First-principles data

We ran DFT (r2SCAN) on Ho5Pt2Te2 [Cmcm] and found that its volume is 26.1 Å3/atom. When thulium oxyselenide [P-3m1] is calculated with DFT (r2SCAN), the volume is 16.3 Å3/atom. We ran r2SCAN+rVV10 on Al$_{3}$LuC$_{3}$ [P6$_{3}$/mmc] and found that its volume is 12.0 Å3/atom. We ran r2SCAN+rVV10 on CrNiTe$_{4}$ [C2/m] and found that its volume is 24.9 Å3/atom. When SnHgCu$_{2}$Te$_{2}$S$_{2}$ [Fmm2] is calculated with r2SCAN+rVV10, the volume is 25.2 Å3/atom. We ran DFT (r2SCAN) on Mn4FeC2 [C2] and found that its volume is 10.2 Å3/atom. We ran hybrid DFT (HSE06) on ZnCd$_{2}$Te$_{2}$Se [Cmc2$_{1}$] and found that its volume is 30.8 Å3/atom. When Sc$_{4}$Sb$_{3}$Se [Cmmm] is calculated with r2SCAN+rVV10, the volume is 23.9 Å3/atom. When Zr2CaBaO6 [I4mm] is calculated with DFT (r2SCAN), the volume is 14.6 Å3/atom. When CsGe$_{26}$Te$_{27}$ [Fm-3m] (nonmagnetic calculation) is calculated with HSEsol, the volume is 26.4 Å3/atom. We ran HSEsol on Sn$_{7}$Mg$_{8}$GeAs$_{16}$ [I-4] and found that its volume is 26.7 Å3/atom. In experiments on NaGaSi2O6 (C2/c), the volume is 10.43 Å³/atom (295 K, diffraction). We ran r2SCAN+rVV10 on NaGaSi2O6 [C2/c] and found that its volume is 10.3 Å3/atom. We ran DFT (r2SCAN) on Co5Al [P-62m] and found that its volume is 11.1 Å3/atom. We ran DFT (PBEsol) on iridium monoboride [P-6m2] and found that its volume is 10.6 Å3/atom. When Mo$_{11}$W$_{12}$RuO$_{48}$ [Cmmm] is calculated with r2SCAN+U, the volume is 11.7 Å3/atom. When Al$_{15}$Fe$_{9}$O$_{32}$ [C2/m] is calculated with DFT (r2SCAN), the volume is 9.7 Å3/atom. When CrRbF$_{4}$ [C2/c] is calculated with r2SCAN+U, the volume is 14.8 Å3/atom. We ran r2SCAN+rVV10 on GaCdAsS [Pca2$_{1}$] and found that its volume is 23.6 Å3/atom. We ran DFT (r2SCAN) on SnIrMg$_{2}$ [F-43m] and found that its volume is 17.3 Å3/atom. When CoLa$_{8}$BaSi$_{6}$O$_{26}$ [P3] is calculated with r2SCAN+U, the volume is 13.8 Å3/atom. We ran HSEsol on Hg$_{12}$BiCs$_{12}$Sb$_{11}$Se$_{36}$ [Cm] and found that its volume is 31.9 Å3/atom. We ran DFT (r2SCAN) on cadmium diarsenide [P4$_{3}$2$_{1}$2] and found that its volume is 27.4 Å3/atom. When InZn$_{2}$AgTe$_{4}$ [I-42m] is calculated with HSEsol, the volume is 30.3 Å3/atom. When Ca$_{5}$Sb$_{2}$Te$_{2}$ [Cmce] is calculated with DFT (r2SCAN), the volume is 31.6 Å3/atom. We ran r2SCAN+rVV10 on AlRh$_{3}$Y$_{2}$ [R-3m] and found that its volume is 17.6 Å3/atom. We ran DFT (r2SCAN) on InCd$_{2}$LiSe$_{4}$ [Cm] and found that its volume is 27.6 Å3/atom. We ran r2SCAN+rVV10 on Ga$_{2}$AuCuTe$_{2}$Se$_{2}$ [C2] and found that its volume is 25.4 Å3/atom. We ran hybrid DFT (HSE06) on Al$_{2}$HgTe$_{4}$ [I-4] and found that its volume is 32.9 Å3/atom. When ZnMg$_{3}$Tl$_{24}$Cl$_{32}$ [Pm-3m] is calculated with HSEsol, the volume is 32.8 Å3/atom. Experimentally, ZrCl2 (R3m) has a volume of 21.33 Å³/atom (diffraction). We ran r2SCAN+rVV10 on ZrCl2 [P63/mmc] and found that its volume is 21.4 Å3/atom. Experiment gives AgCeSb2 (P4/nmm) a volume of 25.53 Å³/atom (diffraction). We ran DFT (r2SCAN) on AgCeSb$_{2}$ [P4/nmm] and found that its volume is 26.1 Å3/atom. When InMn$_{7}$N$_{2}$ [P4/mmm] is calculated with DFT (r2SCAN), the volume is 13.0 Å3/atom.